Calculated properties

At the r²SCAN level, Sc2O (space group I4_1/amd) shows a mean atomic volume of 15.5 Å³/atom.
At the PBEsol level, GaP (space group Cmc2_1) shows a mean atomic volume of 20.1 Å³/atom. When GaP (F-43m) is measured, the volume is 20.24 Å³/atom (diffraction).
According to PBEsol, Cd2InN (space group P6_3/mmc) has a mean atomic volume of 18.5 Å³/atom.
At the PET-OMAD-S (machine-learned potential) level, Sn7Ge9 (space group P3m1) shows a mean atomic volume of 27.8 Å³/atom.
At the AM05 level, HfSn2 (space group Cmcm) (biaxially strained by -1.5% in the (001) plane) shows a mean atomic volume of 21.7 Å³/atom.
According to PET-MAD-S 1.6 (machine-learned potential), Cu2GeSe2Te (space group Imm2) has a mean atomic volume of 23.2 Å³/atom.
According to HSE06, CaAg2In (space group Fm-3m) (at 3 GPa) has a mean atomic volume of 21.0 Å³/atom.
At the HSE06 level, PbGe5SiC (space group Pmm2) shows a mean atomic volume of 21.0 Å³/atom.
At the WC level, ZrTe (space group P-6m2) (uniaxially strained by -0.75% along [11-20]) shows a mean atomic volume of 23.7 Å³/atom. Experimentally, unstrained ZrTe (P-6m2) has a volume of 23.68 Å³/atom (diffraction).
According to r²SCAN, BeCd3Se2Te2 (space group Cmm2) has a mean atomic volume of 28.5 Å³/atom.
At the LDA level, CdHg3Te2Se2 (space group C2) shows a mean atomic volume of 30.8 Å³/atom.
At the PET-OMat-S (machine-learned potential) level, CaSi2Al2 (space group P4/nmm) shows a mean atomic volume of 20.0 Å³/atom. When CaSi2Al2 (P-3m1) is measured, the volume is 21.11 Å³/atom (diffraction).
At the PET-OMat-S (machine-learned potential) level, rocksalt ScN (space group Fm-3m) (biaxially strained by -1.5% in the (110) plane) shows a mean atomic volume of 11.3 Å³/atom. Experiment gives unstrained ScN (Fm-3m) a volume of 11.46 Å³/atom (diffraction).
According to BEEF-vdW, PbSiO4 (space group P2/c) has a mean atomic volume of 11.0 Å³/atom.
At the PET-MAD-S 1.6 (machine-learned potential) level, RbCl2F (space group P4/mmm) shows a mean atomic volume of 26.9 Å³/atom.
According to r2SCAN+D4, KMgAgTe2 (space group I-4m2) has a mean atomic volume of 30.5 Å³/atom.
According to PBEsol, VFe (space group Pm-3m) has a mean atomic volume of 11.4 Å³/atom. Measurements on VFe (Pm-3m) find a volume of 12.32 Å³/atom (diffraction).
At the PET-OMat-S (machine-learned potential) level, Nb3MoO6 (space group R3) shows a mean atomic volume of 11.9 Å³/atom.
According to r²SCAN, Ni2CuAl (space group I4/mmm) (biaxially strained by -1% in the (001) plane) has a mean atomic volume of 11.2 Å³/atom.
At the r2SCAN+D3(BJ)-ATM level, Ti2VSi3 (space group Amm2) shows a mean atomic volume of 13.7 Å³/atom.
According to OFR2, Cu2HgGeSSe3 (space group Cm) (P = 2 GPa) has a mean atomic volume of 21.4 Å³/atom.
At the HISS level, RaAgSF (space group P4/nmm) shows a mean atomic volume of 22.4 Å³/atom.
According to PBEsol, stannite-type Ag2ZnGeS4 has a mean atomic volume of 20.9 Å³/atom.
According to r²SCAN, La6N2Se3S (space group C2) has a mean atomic volume of 24.5 Å³/atom.